DFT results

Formula  Symmetry  System  Theory  Remark  Result  measured
Pt4GeV  P-6m2, #187  -  r²SCAN  -  calculated band gap 0.00 eV  -
ordered W0.5Mo0.5Te2  -  2D form, +1.2% biaxial strain in its plane  HSE06@PBE  -  calculated band gap 1.44 eV  -
wurtzite GaAs  P63mc, #186  +3.6% uniaxial strain along [11-20], other dimensions held  GGA-PBEsol  -  energy relative to the unstrained cell 11.25 meV/atom; uniaxial stress, positive in tension 4.257 GPa  -
ordered Cd0.5Zn0.5S0.5Se0.5  Pmm2, #25  +1.2% uniaxial strain along [010]  r²SCAN  -  calculated smallest direct gap 1.492 eV  Cd0.5Zn0.5S0.5Se0.5 (wurtzite, P63mc): band gap 2.45 eV (film, 300 K, optical transmission)
ZrSiC2  R3m  -  PET-MAD-S 1.6 (machine-learned potential)  -  formation energy -0.05 eV per atom  -
ordered InAs0.25P0.75  P-43m, #215  -  PBE0@PBE  -  calculated smallest direct gap 1.390 eV  -
MgSnS2  P4/nmm  -  r²SCAN+rVV10  -  density 3.312 g/cm³; mean distance to the nearest neighbour 2.582 Å; lattice constant a 4.902 Å; lattice constant c 8.643 Å; mean distance from the S site to its 4 nearest neighbours 2.582 Å  -
CuGaO2  R3m, #160  +0.5% uniaxial strain along [1-100]  MACE-MPA-0 (machine-learned potential)  -  energy relative to the unstrained cell 0.088 meV/atom; uniaxial stress, positive in tension 0.450 GPa  -
ordered Hf0.5Zr0.5Se2  P-3m1, #164  -1% biaxial strain in the (0001) plane  PBE+D3(BJ)  -  strain normal to the (0001) plane 0.400 %  -
K6MnCl8  Fm-3m, #225  -  r²SCAN  -  volume 31.7 Å³ per atom  -
WReSe4  Cm, #8  +0.8% biaxial strain in the (100) plane  PBE+D3(BJ)  -  density of states within about 0.2 eV of the Fermi level 0.400 states/eV per atom; energy relative to the unstrained cell 1.386 meV/atom; mean in-plane stress, positive in tension 1.322 GPa  -
NaZn2  Fd-3m, #227  at 2.5 GPa  revPBE  doubtful  density of states within about 0.2 eV of the Fermi level 0.302 states/eV per atom  -